Calculated properties

HSE03 predicts that MgAuCuSn in F4̄3m, no. 216 (cell parameters taken from MgNiCuSn) has a density of states N(E) averaged over approximately EF ± 0.2 eV of 0.185 states/eV per atom and a mean magnitude of the group velocity on the Fermi surface of 10.82 10⁵ m/s.

mBEEF gives Mo₇Au in P4/mmm, no. 123 a density of states N(E) averaged over approximately EF ± 0.2 eV of 0.850 states/eV per atom.

MN15-L gives Nb₃Te₂ in I4/mmm, no. 139 (+2% (001) biaxial strain) a density of states N(E) averaged over approximately EF ± 0.2 eV of 0.513 states/eV per atom.

DFT-PBEsol predicts that ordered Zr₀.₅Ti₀.₅NiGe₂ in P4mm, no. 99 (10 GPa) has a density of states N(E) averaged over approximately EF ± 0.2 eV of 0.655 states/eV per atom.

DFT-PBEsol predicts that WTaC₂ in Pmm2, no. 25 has a density of states N(E) averaged over approximately EF ± 0.2 eV of 0.615 states/eV per atom and a mean magnitude of the group velocity on the Fermi surface of 3.721 10⁵ m/s.

DFT-PBEsol predicts that V₃N₂ in R3̄c, no. 167 has a density of states N(E) averaged over approximately EF ± 0.2 eV of 0.730 states/eV per atom, an isotropic shear modulus μ (Hill approximation) of 143.6 GPa, an E_VRH of 372.1 GPa, a c11 of 499.2 GPa, a c12 of 171.6 GPa and a c13 of 232.9 GPa.

DFT-r2SCAN gives TaFePtPd in I4̄m2, no. 119 a density of states N(E) averaged over approximately EF ± 0.2 eV of 0.690 states/eV per atom, a mean magnitude of the group velocity on the Fermi surface of 2.954 10⁵ m/s, an electron spin polarization in an energy window around EF of -55.38 % and a maximum local spin moment of 2.606 μ_B.

DFT-PBEsol predicts that HfAgZn2 in F-43m has a density of states N(E) averaged over approximately EF ± 0.2 eV of 0.351 states/eV per atom, a mean magnitude of the group velocity on the Fermi surface of 6.853 10⁵ m/s, an isotropic shear modulus μ (Hill approximation) of 27.25 GPa, an E_VRH of 76.13 GPa, a c11 of 136.9 GPa and a c12 of 116.1 GPa.

r²SCAN+SOC predicts that TaW2B6 in R-3m (-1.5% uniaxial strain along [11-20], other dimensions held) has a density of states N(E) averaged over approximately EF ± 0.2 eV of 0.285 states/eV per atom, a total energy per atom referenced to zero strain of 3.866 meV atom⁻¹ and an axial stress under uniaxial loading (tensile positive) of -9.565 GPa.

vdW-DF2 gives TiTaW₂ in F4̄3m, no. 216 a density of states N(E) averaged over approximately EF ± 0.2 eV of 1.136 states/eV per atom and a mean magnitude of the group velocity on the Fermi surface of 5.202 10⁵ m/s.

r²SCAN+rVV10 predicts that NbTiN in P31m, no. 157 (cell parameters taken from NbVN) has a density of states N(E) averaged over approximately EF ± 0.2 eV of 0.372 states/eV per atom.

DFT (LDA) predicts that MnIr8 in I4/mmm has a density of states N(E) averaged over approximately EF ± 0.2 eV of 0.864 states/eV per atom, an electron spin polarization in an energy window around EF of 1.98 % and a maximum local spin moment of 1.958 μ_B.

DFT-HSE06 predicts that HfTiSi in P4/nmm (+2.4% uniaxial strain along [110], other dimensions held) has a density of states N(E) averaged over approximately EF ± 0.2 eV of 0.578 states/eV per atom, a total energy per atom referenced to zero strain of 7.041 meV atom⁻¹ and an axial stress under uniaxial loading (tensile positive) of 5.463 GPa.

DFT (LDA) gives MoGeSi in C2/m, no. 12 a density of states N(E) averaged over approximately EF ± 0.2 eV of 0.141 states/eV per atom.

DFT-PBEsol gives EuAgSeF in P4/nmm, no. 129 a density of states N(E) averaged over approximately EF ± 0.2 eV of 2.548 states/eV per atom, an electron spin polarization in an energy window around EF of 98.74 % and a maximum local spin moment of 6.711 μ_B.

Measurements on unstrained Mn3Si (Fm-3m) find an ordered moment of 0.19 μB (single crystal, for Mn, single-crystal neutron diffraction). DFT-PBEsol predicts that Mn₃Si in P6₃/mmc, no. 194 (cell parameters taken from Mn₃Ge) has a density of states N(E) averaged over approximately EF ± 0.2 eV of 1.244 states/eV per atom, an electron spin polarization in an energy window around EF of 42.50 % and a maximum local spin moment of 1.491 μ_B.